HSE06 gives indium antimonide-I (+1.6% isotropic strain within the (110) plane) a volume per atom of 35.8 Å³ per atom. When unstrained InSb (F-43m) is measured, the volume is 33.98 Å³/atom (diffraction). r2SCAN predicts that InSnBi (I4mm) has a lowest zone-center optical phonon frequency (negative if imaginary) of 20.48 cm^-1. r2SCAN predicts that Li4O4Rh (I4/m, #87) has a magnetization M of 0.33 μB per atom. PBEsol gives C3NTi2V2 (R-3m, #166) a lowest zone-center optical phonon frequency (negative if imaginary) of 170.0 cm^-1. HSEsol gives InGa4AlSb6 (Pmm2) a strong-absorption edge at α = 10 × 10⁴ cm⁻¹ of 1.775 eV, a reflectance (589 nm) of 41.04 %, an optical constant n at 589 nm of 4.383, an extinction coefficient κ (λ = 589 nm) of 0.873, an optical constant n at 193 nm of 0.943 and an extinction coefficient κ (λ = 193 nm) of 2.468. HSEsol predicts that ErHO (F-43m, #216) has a magnetization M of 1.00 μB per atom. r²SCAN+D3(BJ) gives Mo2ReS4Se2 (Cm) a volume per atom of 18.8 Å³ per atom. r2SCAN gives MnNi2 (C2/m, #12) (+1.5% [010] uniaxial strain) a first-shell Mn bond distance (max.) of 2.567 Å. r2SCAN gives CsTlIn2Cl4 (P2/m) a bulk modulus B0 of 20 GPa. SevenNet-l3i5 (machine-learned potential) predicts that Cs3NaSe4 (Immm) (remark: without LO-TO splitting) has a top zone-centre optical mode of 217 cm^-1. evGW@r²SCAN gives AgCrLiO4 (I-4, #82) (+3.6% strain along the [001] axis, no transverse cell relaxation) a strong-absorption edge at α = 10 × 10⁴ cm⁻¹ of 5.854 eV, a reflectance (589 nm) of 8.955 %, an optical constant n at 589 nm of 1.854, an extinction coefficient κ (λ = 589 nm) of 0.000, an optical constant n at 193 nm of 2.478 and an extinction coefficient κ (λ = 193 nm) of 1.498. PET-OMat-S (machine-learned potential) gives Ga2MnPdRh2Ti2 (P-4m2, #115) a stiffness matrix element C44 of 97.57 GPa, a VRH Poisson's ratio of 0.319, a longitudinal sound velocity vl (polycrystalline) of 5.592 km s⁻¹, an aggregate shear-wave velocity VS of 2.884 km s⁻¹ and a Debye temperature (elastic) of 398.0 K.